Calculated properties

Task: estimate the PBE result for orthorhombic WTi₃Si₄ (#25) (-4.5% uniaxial strain along [001]).
Answer: lattice constant a 3.110 Å, b lattice parameter 8.123 Å, unit-cell parameter c 4.660 Å, mass density 6.203 g/cm^3, average distance from each atom to its closest neighbor 2.624 Å and smallest first-neighbour distance of titanium 2.625 Å

Q: What does PBE+U give for GdNd8Ir6 (R-3)?
A: The lattice constant a is 8.838 Å and the unit-cell parameter c is 17.17 Å.

Task: estimate the PBE result for ferroelectric lithium tantalate (-1% biaxial strain in the (0001) plane).
Answer: lattice constant a 5.141 Å, unit-cell parameter c 14.01 Å, mass density 7.327 g/cm^3, average distance from each atom to its closest neighbor 1.947 Å, smallest first-neighbour distance of lithium 2.034 Å and distance from Li to its farthest first-shell neighbor 2.299 Å
Experiment gives unstrained LiTaO3 (R3c) a = 5.143 Å (298 K). Experiment gives unstrained LiTaO3 (trigonal, R3c) a density of 7.45 g/cm³ (single crystal, 298 K).

Q: What does r2SCAN give for orthorhombic HfZr₃O₈ (#38)?
A: The lattice constant a is 3.594 Å, the b lattice parameter is 7.183 Å, the unit-cell parameter c is 10.43 Å, the mass density is 7.159 g/cm^3 and the average distance from each atom to its closest neighbor is 2.068 Å.

Q: What does PBE give for body-centered cubic tantalum metal (at 5 GPa)?
A: The lattice constant a is 3.292 Å, the mass density is 16.85 g/cm^3, the average distance from each atom to its closest neighbor is 2.851 Å, the smallest first-neighbour distance of tantalum is 2.851 Å, the distance from Ta to its farthest first-shell neighbor is 2.851 Å and the relative volume change is -2.424 %.
In experiments on Ta (Im-3m) at ambient pressure, the density is 16.4 g/cm³ (298 K). In experiments on Ta (bcc, Im-3m) at ambient pressure, a = 3.3 Å (bulk).

Task: estimate the PBE+D3(BJ) result for tetragonal tungsten triselenide (#127) (+0.75% biaxial strain in the (001) plane).
Answer: lattice constant a 11.89 Å, unit-cell parameter c 3.839 Å, mass density 5.146 g/cm^3, average distance from each atom to its closest neighbor 2.310 Å, smallest first-neighbour distance of selenium 2.267 Å and distance from Se to its farthest first-shell neighbor 2.437 Å

Q: What does r2SCAN give for breithauptite (NiSb) (P63/mmc) (started as P63/mmc)?
A: The lattice constant a is 3.926 Å, the unit-cell parameter c is 5.130 Å, the mass density is 8.752 g/cm^3, the average distance from each atom to its closest neighbor is 2.585 Å and the shortest Ni–X distance (X any atom) is 2.565 Å.
Measurements on it find a = 3.93, c = 5.12 Å (NiAs type) and a density of 8.639 g/cm³ (breithauptite, X-ray density).

Q: What does PBE give for Mg2Cd2S3Se (Cmmm) (-2% biaxial strain in the (010) plane)?
A: The lattice constant a is 7.546 Å, the b lattice parameter is 11.08 Å, the unit-cell parameter c is 3.771 Å, the mass density is 4.726 g/cm^3, the average distance from each atom to its closest neighbor is 2.657 Å and the smallest first-neighbour distance of cadmium is 2.667 Å.

Q: What does PBEsol give for monoclinic CuSbS₂O₈ (#6) (-0.8% biaxial strain in the (001) plane)?
A: The lattice constant a is 4.718 Å, the b lattice parameter is 6.596 Å, the unit-cell parameter c is 4.957 Å, the mass density is 4.107 g/cm^3, the average distance from each atom to its closest neighbor is 1.578 Å and the smallest first-neighbour distance of copper is 1.962 Å.

Task: estimate the PBE result for YNi2B2 (C2/c).
Answer: lattice constant a 8.392 Å, b lattice parameter 5.277 Å, unit-cell parameter c 6.847 Å and ∠(a, c) of the conventional cell 126.9 deg

Task: estimate the r2SCAN result for monoclinic silver thioarsenite (#15).
Answer: lattice constant a 12.00 Å, b lattice parameter 6.367 Å, unit-cell parameter c 16.96 Å, mass density 5.401 g/cm^3, average distance from each atom to its closest neighbor 2.361 Å and ∠(a, c) of the conventional cell 110.1 deg
When Ag3AsS3 (C2/c) is measured, a = 12, b = 6.26, c = 17.08 Å (structure determination, on the paper's own axes) and the density is 5.54 g/cm³ (xanthoconite).

Q: What does PBE give for Ca2ZnGe3H2 (Pm) (+0.8% biaxial strain in the (100) plane)?
A: The lattice constant a is 4.748 Å, the b lattice parameter is 4.195 Å, the unit-cell parameter c is 7.253 Å, the mass density is 4.200 g/cm^3, the average distance from each atom to its closest neighbor is 2.081 Å and the smallest first-neighbour distance of zinc is 1.750 Å.